With HSE06, we obtain for chalcopyrite cadmium germanium arsenide (at p = 2 GPa) a theoretical band gap of 0.64 eV. Measurements on CdGeAs2 (chalcopyrite, I-42d) at ambient pressure find a band gap of 0.54 eV.

Calculations on La1 Lu5 O12 W1 (space group P1) with HSE12+SOC yield a theoretical band gap of 4.74 eV.

With HSE06, we obtain for As3 Ga5 Sb2 (space group R3m) a theoretical band gap of 0.22 eV. Experiment gives GaAs0.6Sb0.4 (alloy, F-43m) a band gap of 0.95 eV (298 K, E0 transition; flash-evaporated films and bulk samples, optical measurement).

Calculations on yttrium dialuminide (YAl2) (space group P6/mmm) ((0001) plane strained biaxially by +2%) with HSE06 yield a theoretical band gap of 0.00 eV. Measurements on unstrained YAl2 (Fd-3m) find a band gap of 0 eV (a metal, no gap).